cadmium zinc indium oxide (CdZnIn4O8) [R3m, No. 160], under biaxial strain of +1.6% in the (0001) plane; MACE-MPA-0 (machine-learned potential) (remark: without LO-TO splitting); highest zone-center phonon frequency 575 cm⁻¹
strontium titanium tin oxide (Sr2TiSnO6) [C2/m, No. 12]; GGA-PBEsol (remark: without LO-TO splitting); highest zone-center phonon frequency 782 cm⁻¹
N2PbSi [I-42d, No. 122], fixed CaSiN2 cell; PET-MAD-S 1.6 (machine-learned potential) (remark: without LO-TO splitting); highest zone-center phonon frequency 1086 cm⁻¹
intermetallic MgCdCu2 [Fm-3m, No. 225]; GGA-PBEsol (remark: without LO-TO splitting); highest zone-center phonon frequency 257 cm⁻¹
Na2H2ClF3 [Pm]; GGA-PBEsol (remark: without LO-TO splitting); highest zone-center phonon frequency 2054 cm⁻¹
Te [P3121, No. 152], -0.5% axial strain in the [0001] direction; HSE (remark: without LO-TO splitting); highest zone-center phonon frequency 158 cm⁻¹ [measured: unstrained Te (P3221): highest zone-centre phonon = 142 cm⁻¹ (Raman)]
CdGa2GeO6 [P-3m1, No. 164]; rVV10 (remark: without LO-TO splitting); highest zone-center phonon frequency 733 cm⁻¹
indium tin antimonide (InSnSb2) [Cmmm, No. 65]; AM05 (remark: without LO-TO splitting); highest zone-center phonon frequency 135 cm⁻¹
As3In4Sb [R3m, No. 160]; PET-MAD-S 1.6 (machine-learned potential) (remark: without LO-TO splitting); highest zone-center phonon frequency 220 cm⁻¹
SnGeSe4 [C2/m], +1.5% biaxial strain in the (100) plane, other dimensions held; PET-OMAD-S+D3(BJ) (machine-learned potential) (remark: doubtful: it relaxed to a cell whose proportions differ from the given one's by over 8%; without LO-TO splitting); highest zone-center phonon frequency 245 cm⁻¹
Ca4N2ClI [P-6m2], -3% uniaxial strain along [11-20]; GGA-PBEsol (remark: without LO-TO splitting); highest zone-center phonon frequency 500 cm⁻¹
zirconium tantalum aluminum carbide (ZrTaAlC) [P-6m2, No. 187]; PET-MAD-S 1.6 (machine-learned potential) (remark: without LO-TO splitting); highest zone-center phonon frequency 607 cm⁻¹